DFT results

When ScRu (Pm-3m) is measured, the volume is 16.43 Å³/atom (diffraction).
Q: What does DFT (PBEsol) give for B2 ScRu [Pm-3m]?
A: The volume is 15.9 Å³/atom.

Task: estimate the DFT (PBE) result for a slab cut parallel to the (111) plane of K (potassium metal) (ca. 12 Å thick, outermost potassium exchanged for sodium).
Answer: mean distance to the nearest neighbour 4.186 Å, height between the outermost atoms 9.491 Å and distance from a replaced site to the nearest atom of the rest of the film 4.017 Å

Task: estimate the DFT (PBEsol) result for the InGaN2(11-20) surface [No. 156] (8.4 Å thin film).
Answer: surface energy 1.40 J/m2

Q: What does PET-OMat-S (machine-learned potential) give for HfZrC [Pmn21]?
A: The lowest optical phonon at the zone centre (negative if imaginary) is 51.39 cm⁻¹.

Task: estimate the optB88-vdW result for NbWSe4 [No. 187].
Answer: density of states within about 0.4 eV of the Fermi level 0.393 states/eV per atom

Experiment gives Te (A8, P3121) a work function of 4.73 eV (thermionic).
Task: estimate the DFT (PBEsol) result for the (111) surface of Te (tellurium) [No. 221] (10.9 Å thin film) (remark: doubtful).
Answer: work function 5.32 eV

Task: estimate the DFT (PBEsol) result for the (101) surface of TlGaTe2 (thallium gallium ditelluride) [No. 140] (7.9 Å thin film).
Answer: electron affinity 3.94 eV

As measured, BaTiO3 (Amm2) has a = 3.983, b = 5.675, c = 5.695 Å (diffraction, on the paper's own axes).
Q: What does DFT (PBE) give for BaTiO3 [Amm2]?
A: The lattice constant a is 3.973 Å, the lattice constant b is 5.784 Å and the lattice constant c is 5.834 Å.

Task: estimate the HSE06@PBE result for Ga7AlSbP2As5 [No. 6].
Answer: calculated band gap 1.01 eV

Q: What does DFT (PBE) give for neutral carbon at an interstitial site in Zr3Mo3Bi2 [No. 155] (32-atom host supercell, chemical potentials taken from the elemental phases)?
A: The formation energy is 0.56 eV.

Task: estimate the HSE06@PBE result for a nanosheet of Bi2BrI2Cl3 (remark: doubtful).
Answer: electron affinity 3.99 eV

Task: estimate the DFT (PBEsol) result for a (0001) film of Ru (about 9 Å thick, with Pt for the outermost Ru).
Answer: work function 5.69 eV

Task: estimate the GLLB-SC result for Mo3Se2S4 [No. 1].
Answer: calculated smallest direct gap 1.398 eV

Q: What does DFT (PBE) give for Al2PBi [No. 160]?
A: The volume is 26.4 Å³/atom.

Q: What does DFT (PBEsol) give for CoNiO3 [No. 161]?
A: The largest spin moment on one atom is 0.706 μB.

Q: What does rev-vdW-DF2 give for a neutral Ge vacancy (site 2 of 2) in Sn3CGe2 [P3m1] (24-atom cell)?
A: The density of states within about 0.4 eV of the Fermi level is 0.316 states/eV per atom.